Calculated properties

Crystal & Space group & System & Theory & Volume per atom [Å^3/atom] & measured \\
\hline
In3NP2 & Pm & -2.4% biaxial strain in the (001) plane & PBEsol & 20.9 & - \\
titanium(IV) oxide (TiO2) & Pnma & +1% equibiaxial strain in (010) & PET-OMAD-S (machine-learned potential) & 16.8 & unstrained TiO2 (P42/mnm): volume = 10.39 Å³/atom (300 K, diffraction) \\
Hf2ZrCAs & R3m & - & PET-MAD-S 1.6 (machine-learned potential) & 17.8 & - \\
KLiH2O2 & Amm2 & external pressure of 6 GPa & PBE & 10.7 & - \\
NaCl-type stannous selenide & - & uniaxially strained by +1.5% along [001] & PET-OMat-S (machine-learned potential) & 28.1 & unstrained SnSe (Fm-3m): volume = 27.27 Å³/atom (diffraction) \\
Li6O2ClBr & P4/mmm & +2% equibiaxial strain in (001) & PBEsol & 12.1 & - \\
Rh2Ni3Al10 & P4/mmm & +4.5% equibiaxial strain in (001) & PBE & 17.2 & - \\
InCu7O4 & C2/m & +2.4% equibiaxial strain in (001) & PBE & 15.0 & - \\
PdNi & P-6m2 & - & PBE & 13.4 & - \\
Chevrel phase Mo6FeSe8 & R-3 & - & MACE-MPA-0 (machine-learned potential) & 20.4 & - \\
Fe3NiB2 & Fmm2 & uniaxially strained by -3% along [001] & MACE-MPA-0 (machine-learned potential) & 8.8 & - \\
Sc3InGa2N6 & P3m1 & -2.4% biaxial strain in the (0001) plane & PBEsol & 10.4 & - \\
MnGa2PbO6 & P-6m2 & - & SevenNet-0 (machine-learned potential) & 12.6 & - \\
Ge2HfZrO6 & I4mm & external pressure of 6 GPa & PBEsol & 13.0 & - \\
rock-salt SiC & Fm-3m & +2% biaxial strain in the (001) plane & PET-MAD-S 1.6 (machine-learned potential) & 8.4 & unstrained SiC (R3m): volume = 10.34 Å³/atom (diffraction) \\
hexaindium heptasulfide (In6S7) & P2_1/m & - & PBEsol & 22.6 & volume = 22.86 Å³/atom (diffraction) \\